DFT results

Pt2P (space group P4/nmm); DFT (PBE); V/N: 16 Å³/atom
Cs2LaYZn2Te6 (space group C2/m); PET-OMat-S (machine-learned potential); V/N: 39 Å³/atom
LiPd2Sn (space group Fm-3m); rev-vdW-DF2; V/N: 16 Å³/atom [measured: volume 15.36 Å³/atom (diffraction)]
TiNiSi2 (space group Pmn21); DFT (PBE); V/N: 13 Å³/atom
PtPdSi4 (space group R-3m); PET-OMat-S (machine-learned potential); V/N: 16 Å³/atom
cubic double perovskite Sr2CrReO6, under biaxial strain of +1.5% in the (111) plane; CHGNet 0.3.0 (machine-learned potential); V/N: 13 Å³/atom
1T-NbTe2 (space group P-3m1); PBE+D3(BJ); V/N: 25 Å³/atom [measured: NbTe2 (C2/m): volume 26.20 Å³/atom (diffraction)]
La2ScYO6 (space group P4/mmm); MACE-MPA-0 (machine-learned potential); V/N: 15 Å³/atom
Na2SrGeS4 (space group I-42m), ε_[001] = +1.5%, uniaxial; MACE-MPA-0 (machine-learned potential); V/N: 25 Å³/atom [measured: unstrained Na2SrGeS4 (R3c): volume 23.15 Å³/atom (296 K, diffraction)]
Fe3NiP4 (space group Cm); MACE-MPA-0 (machine-learned potential); V/N: 11 Å³/atom
ordered Ge0.875Sn0.125 (space group P3m1); PET-MAD-S 1.6 (machine-learned potential); V/N: 25 Å³/atom
HfRuMoN3 (space group I4mm), at 16 GPa; DFT (PBEsol); V/N: 10 Å³/atom
ordered Cd0.5Hg0.5Te (space group Cm); Stillinger-Weber (force field); V/N: 34 Å³/atom
LaAlO3 (space group I4/mcm), ε_[001] = +3%, uniaxial; PET-MAD-S 1.6 (machine-learned potential); V/N: 11 Å³/atom [measured: unstrained LaAlO3 (Pm-3m): volume 11.11 Å³/atom (diffraction)]
MgCd2S3 (space group Cmc21); DFT (r2SCAN); V/N: 24 Å³/atom
In2Ga2NAs3 (space group R3m); DFT (r2SCAN); V/N: 22 Å³/atom
Y2Sc3AlN6 (space group C2/m), at 15 GPa; DFT (PBE); V/N: 11 Å³/atom
GaN; WC; V/N: 12 Å³/atom [measured: volume 11.52 Å³/atom (diffraction)]
CaAgP (space group P-62m), ε_[0001] = +1.5%, uniaxial; DFT (PBE); V/N: 20 Å³/atom [measured: unstrained CaAgP (P-62m): volume 19.93 Å³/atom (diffraction)]
ordered In0.125Al0.875 (space group P4/mmm); DFT (r2SCAN); V/N: 17 Å³/atom
ordered Ge0.75Si0.25 (space group P-4m2); MACE-MPA-0 (machine-learned potential); V/N: 22 Å³/atom
SnGe2Si3N8 (space group C2), +2% biaxial strain in the (001) plane; DFT (PBEsol); V/N: 11 Å³/atom
La2TiInO6 (space group P4/mmm); DFT (PBEsol); V/N: 13 Å³/atom
PtSe (space group P42/m); PET-MAD-S 1.6 (machine-learned potential); V/N: 20 Å³/atom
Mn2PtNi9 (space group P4/mmm); DFT (PBE); V/N: 12 Å³/atom
ZrSi (space group Cmmm); MACE-MPA-0 (machine-learned potential); V/N: 18 Å³/atom [measured: ZrSi (Cmcm): volume 17.49 Å³/atom (diffraction)]
Sr2InVO6 (space group Fm-3m); DFT (PBE); V/N: 13 Å³/atom
ordered In0.8Al0.2As0.6Sb0.4 (space group Cm); DFT (PBE); V/N: 31 Å³/atom
W2SSe3 (space group P3m1), +1.5% biaxial strain in the (0001) plane; GFN1-xTB (tight binding); V/N: 19 Å³/atom
SnWS5 (space group I4mm); PET-OMAD-S (machine-learned potential); V/N: 29 Å³/atom
ordered Zr0.5Ti0.5N (space group P4/mmm); DFT (PBE); V/N: 11 Å³/atom
WSSe (space group P-6m2), under biaxial strain of +4.5% in the (0001) plane; PBE+D3(BJ); V/N: 20 Å³/atom